Simulation summary

At the BLYP level, A15 AuNb₃ shows a total magnetic moment per atom of 0.0 μ_B/atom.

At the revPBE+D3 level, Heusler Ni2MnSn [Fm-3m] (remark: D3 may have made this false) shows a total magnetic moment per atom of 1.0 μ_B/atom. Experiment gives Ni2MnSn (Fm-3m) a net moment of 1.01 μB/atom.

At the LDA level, Th3Si2 [P4/mbm] shows a total magnetic moment per atom of 0.0 μ_B/atom.

According to MS2, CsCl-type PdLu has a total magnetic moment per atom of 0.0 μ_B/atom.

At the RPBE level, C15 Rh₂Gd shows a total magnetic moment per atom of 2.3 μ_B/atom. In experiments on Rh2Gd (Fd-3m), the saturation moment per atom is 2.27 μB (cubic Laves).

At the LDA level, europium(II) titanate [Pm-3m, No. 221] (remark: in its own antiferromagnetic order) shows a total magnetic moment per atom of 0.0 μ_B/atom. Experiment gives EuTiO3 (I4/mcm) a saturation moment per atom of 1.386 μB (powder, in a saturating field, 1.3 K, saturation magnetisation above 1.4 T).

At the PBE0 level, red bronze Mo₃KO₉ [C2/m, No. 12] shows a total magnetic moment per atom of 0.0 μ_B/atom.

According to r2SCAN+U, CoTa2O6 [P42/mnm] (remark: in its own antiferromagnetic order) has a total magnetic moment per atom of 0.0 μ_B/atom.

At the B3LYP level, manganous iodide [P-3m1, No. 164] (remark: it relaxed far from the starting structure; in its own antiferromagnetic order) shows a total magnetic moment per atom of 0.0 μ_B/atom.

According to r2SCAN0, C15 Pt₂La [Fd-3m, No. 227] has a total magnetic moment per atom of 0.0 μ_B/atom.

According to PBE0, CuF [F-43m] has a total magnetic moment per atom of 0.0 μ_B/atom.

According to PBE, Ni₁₂LaB₆ [Cmc2₁, No. 36] has a total magnetic moment per atom of 0.0 μ_B/atom.

At the r2SCAN0 level, AgCs₂F₄ [Cmce, No. 64] shows a total magnetic moment per atom of 0.1 μ_B/atom. As measured, AgCs2F4 (Cmce) has a saturation moment per atom of 0.1143 μB (K2NiF4-type layered perovskite, powder, 5 K, field-magnetization scan).

According to optB86b-vdW, perovskite YTiO3 [Pnma] has a total magnetic moment per atom of 0.2 μ_B/atom. Experimentally, YTiO3 (Pnma) has a saturation moment per atom of 0.168 μB (orthorhombic GdFeO3-type perovskite, single crystal, 5 K, SQUID magnetometry).

At the BEEF-vdW level, Mn₂CaO₄ [Pbcm, No. 57] (remark: in its own antiferromagnetic order) shows a total magnetic moment per atom of 0.0 μ_B/atom.

According to r2SCAN+rVV10, Os₂CsO₆ [Fd-3m, No. 227] (remark: in its own antiferromagnetic order) has a total magnetic moment per atom of 0.0 μ_B/atom.

At the r2SCAN+rVV10 level, Ce₁₅B₈N₂₅ [R-3c, No. 167] shows a total magnetic moment per atom of 0.1 μ_B/atom.

At the BEEF-vdW level, alpha-titanium carbosilicide shows a total magnetic moment per atom of 0.0 μ_B/atom.

According to OFR2, γ-Ni₃₁Si₁₂ has a total magnetic moment per atom of 0.0 μ_B/atom.

According to rev-vdW-DF2, Cd₂EuP₂ [P-3m1, No. 164] has a total magnetic moment per atom of 1.4 μ_B/atom. When it is measured, the saturation moment per atom is 1.38 μB (trigonal CaAl2Si2-type, 1.8 K, magnetometry).

According to vdW-DF3-opt2, orthorhombic iron diselenide has a total magnetic moment per atom of 0.0 μ_B/atom.

At the vdW-DF2 level, C40 NbSi2 [P6222] shows a total magnetic moment per atom of 0.0 μ_B/atom.

At the AM05 level, hexagonal Laves phase Fe₂Nb shows a total magnetic moment per atom of 0.1 μ_B/atom.

At the optB88-vdW level, γ′-Ni3Al [Pm-3m] shows a total magnetic moment per atom of 0.2 μ_B/atom. Experimentally, Ni3Al (Pm-3m) has a saturation moment per atom of 0.0575 μB (L12).

According to PBE, CaCu5-type LaNi5 [P6/mmm] has a total magnetic moment per atom of 0.2 μ_B/atom.

At the PBE0 level, K3Cr2P3S12 [P21/c] (remark: it relaxed far from the starting structure; in its own antiferromagnetic order) shows a total magnetic moment per atom of 0.0 μ_B/atom.

At the LAK level, C15 ZrZn2 [Fd-3m] shows a total magnetic moment per atom of 0.4 μ_B/atom. Experiment gives it a saturation moment per atom of 0.0567 μB.

At the revPBE+D3 level, BaY2CuO5 [Pnma] (remark: in its own antiferromagnetic order) shows a total magnetic moment per atom of 0.0 μ_B/atom.

According to r2SCANh, L12 YPd3 [Pm-3m] has a total magnetic moment per atom of 0.0 μ_B/atom.

At the PBE+D3 level, ilmenite (iron titanium trioxide) shows a total magnetic moment per atom of 0.8 μ_B/atom.

At the RPBE level, LaVI5O16 [P21/c] shows a total magnetic moment per atom of 0.0 μ_B/atom.

At the PBE level, diiron arsenide [P4/nmm, No. 129] (remark: in its own antiferromagnetic order) shows a total magnetic moment per atom of 0.0 μ_B/atom.